Simulation summary

PET-OMat-S (machine-learned potential) gives SnHg2ZnTe4 [P-4m2] a cell volume per atom of 37.2 Å^3/atom.
DSH gives 2H-SiC [P63mc, #186] (shear strain of +1.2% between the [11-20] and [1-100] directions) a theoretical E_gap of 3.37 eV. In the lab, unstrained SiC (2H, P63mc) shows a band gap of 3.2 eV.
PBEsol gives TlAsSe2 [R3m, #160] a bulk modulus B of 46 GPa.
HSE06 gives antiperovskite Mn3AgN [Pm-3m] (remark: not the ground state; without LO-TO splitting) a maximum zone-center phonon frequency (no LO-TO splitting) of 570 cm⁻¹.
r2SCAN predicts that CdGaPSe [R3m, #160] has a cell volume per atom of 24.0 Å^3/atom.
PBEsol predicts that LuPO4 [P4/nbm, #125] (remark: without LO-TO splitting) has a maximum zone-center phonon frequency (no LO-TO splitting) of 980 cm⁻¹. Measurements on LuPO4 (I41/amd) find a highest zone-centre phonon of 1067 cm⁻¹ (295 K, micro-Raman).
r2SCAN predicts that MgLuNi2P2 [P-3m1] (on the lattice of MgLaNi2P2) has a theoretical E_gap of 0.00 eV.
PBEsol+D3(BJ) gives AlBP2 [R3m] (at 4.5 GPa) (remark: doubtful: the gap is so narrow that the bands may be crossed or inverted) a theoretical E_gap of 0.02 eV.
PET-OMAD-S (machine-learned potential) predicts that ordered Ba0.5Sr1.5MgP2 [Cm, #8] has a G_Hill of 26.11 GPa, an aggregate Young's modulus Y (VRH) of 64.95 GPa, a largest normal-mode wavenumber at the simulation cell's Brillouin-zone center of 314.4 cm⁻¹, a polycrystalline Poisson's ratio ν (Hill average) of 0.244, a polycrystalline longitudinal sound velocity of 4.688 km/s and a polycrystalline transverse sound velocity of 2.728 km/s.
RS-DDH predicts that α-quartz SiO2 [P3221, #154] (shear strain of +4.5% between the [1-100] and [0001] directions) has a theoretical E_gap of 10.02 eV. When unstrained SiO2 (quartz, P3121) is measured, the band gap is 9.0 eV (approximate).
PET-OMAD-S (machine-learned potential) gives Zr2VC2N [P-3m1, #164] a G_Hill of 168.6 GPa, an aggregate Young's modulus Y (VRH) of 413.5 GPa, an elastic stiffness c11 of 458.9 GPa, an elastic stiffness c12 of 134.5 GPa, an elastic stiffness c13 of 156.7 GPa and an elastic stiffness c33 of 452.2 GPa.
r2SCAN gives K2HfTaO6 [Fm-3m, #225] (remark: doubtful) a ρ(300 K) of 37.6 μΩ cm.